Computed values

DD-r²SCANH predicts that Li2BiSbS2Cl4 [Amm2, no. 38] has a calculated min. direct gap of 3.339 eV and a median optical transition energy of 6.599 eV.

GW (G0W0@r²SCAN) gives γ-PbGe4O9 (under uniaxial strain of +2.4% in the [100] direction) a calculated min. direct gap of 5.480 eV.

HSE06 predicts that Al3Ga3N3P2As [P1, no. 1] has a calculated min. direct gap of 0.623 eV.

r²SCAN predicts that CsCuSe [P6_3/mmc, no. 194] has a calculated min. direct gap of 0.675 eV.

HSE06 predicts that LuZrNO2 [Imma, no. 74] has a calculated min. direct gap of 1.571 eV and a median optical transition energy of 7.447 eV.

r²SCAN gives BaSeP2O8 [C2/m] (-4.5% biaxial strain in the (001) plane) a calculated min. direct gap of 3.118 eV.

HSE06+D3 gives C10H2Cl2O2S2 [C2/c, no. 15] a calculated min. direct gap of 1.804 eV and a directionally averaged hole effective mass (harmonic mean) of 2.198 m_0.

MN15-L gives Na2Se5 [C2/m] (+2.25% shear strain between [001] and [010]) a calculated min. direct gap of 1.493 eV.

HSE06 predicts that Cs3Na3Sb2 [P3m1, no. 156] (at the lattice parameters of Cs3Na3Bi2) has a calculated min. direct gap of 0.543 eV.

HSEsol+SOC predicts that Pb5SO8 [P2_1/c, no. 14] (biaxial ε∥ = +2%, (001) plane) has a calculated min. direct gap of 3.177 eV.

MGGAC predicts that Al3B2Sb5 [I-4m2, no. 119] (biaxial ε∥ = -3%, (001) plane) has a calculated min. direct gap of 0.741 eV.

HISS predicts that C8H5ClN4 [P-1, no. 2] has a calculated min. direct gap of 4.252 eV and a directionally averaged hole effective mass (harmonic mean) of 1.700 m_0.

B3LYP gives cubic antiperovskite Ca3GeO [Pm-3m, no. 221] (at 3 GPa) a calculated min. direct gap of 0.956 eV and a median optical transition energy of 3.578 eV. Experiment gives Ca3GeO (Imma) an optical gap of 0.8 eV (from a Tauc plot for a direct gap, at room temperature, by diffuse reflectance, on a pressed powder).

r²SCAN0 predicts that Sr5PbSe6 [P-31m, no. 162] (at the lattice parameters of Sr5PbTe6) has a calculated min. direct gap of 3.924 eV.

r²SCAN predicts that a 2D form of TiSn2Se6 (biaxial in-plane strain ε = +1%) has a calculated min. direct gap of 0.831 eV.

HISS predicts that CH3N3O2Se [P-1, no. 2] (biaxial ε∥ = +1.6%, (010) plane) has a calculated min. direct gap of 5.922 eV and a directionally averaged hole effective mass (harmonic mean) of 3.893 m_0.